Computed values

crystal, space group, theory, volume per atom [Å³ per atom], expt.
L12 GdAl3, -, r²SCAN, 19.3, -
Y6FeBi2, P-62m, r²SCAN, 28.5, -
magnesium mercury cadmium selenide Mg2Hg2CdSe5, #119, r²SCAN+rVV10, 27.6, -
niobium sulfide Nb2S, #129, r²SCAN, 17.6, -
Hf4PdAg, P4/mmm, r²SCAN, 19.9, -
Nb15SnC8, Cm, r²SCAN, 14.2, -
InSbSe3, #36, rev-vdW-DF2, 26.9, -
Ti3Pt, Pm-3n, r²SCAN, 15.9, volume = 15.91 Å³/atom (diffraction)
calcium cadmium oxide Ca26CdO27, #225, r²SCAN0, 13.6, -
barium vanadium selenide Ba2VSe4, #62, r²SCAN, 30.4, -
cubic Lu2O3, -, r²SCAN, 13.9, volume = 14.04 Å³/atom (diffraction)
Hf-Re-Ag compound Hf2ReAg, #225, r²SCAN, 18.3, -
KNbOI4, #5, optB86b-vdW, 32.4, -
thorium brannerite (ThTi2O6), -, r²SCAN+rVV10, 12.8, volume = 12.84 Å³/atom (diffraction)
strontium lead oxide SrPbO2, #11, rev-vdW-DF2, 19.6, -
Ti2IrAl3, P63/mmc, r²SCAN, 15.5, -
copper titanium sulfide CuTi2S4, #166, r²SCAN, 17.6, "volume = 17.72 Å³/atom (293 K, diffraction)"
yttrium scandium oxide YSc3O6, #11, r²SCAN+rVV10, 11.4, -
ZnTe, P63mc, r²SCAN+rVV10, 28.1, ZnTe (F-43m): volume = 28.08 Å³/atom (diffraction)
silver manganese fluoride AgMnF4, #14, r²SCAN, 13.0, -
aluminum molybdenum oxide Al2MoO6, #136, r²SCAN+U, 9.6, -
HgCdAsBr, Pmma, r²SCAN+rVV10, 30.4, -
Pd4In3, R-3, r²SCAN, 17.1, -
CdBeGe2N4, #82, r²SCAN, 11.1, -
Ta-Sn compound Ta2Sn, #139, r²SCAN, 19.0, -
platinum thorium telluride PtTh4Te4, #12, r²SCAN, 34.2, -
BaCdS2, Pnma, r²SCAN+rVV10, 26.3, volume = 26.38 Å³/atom (diffraction)
Sr15MgGe16O48, #8, r²SCANh, 10.8, -
manganese zirconium selenide Mn2ZrSe6, #164, r²SCAN+rVV10, 22.5, -
strontium copper magnesium oxide Sr7Cu16MgO24, #5, r²SCAN+U, 12.9, -
Heusler Mn2VAl, -, GGA-PBEsol, 11.8, -
lithium indium niobium oxide Li3InNb8O22, #1, r²SCANh, 12.2, -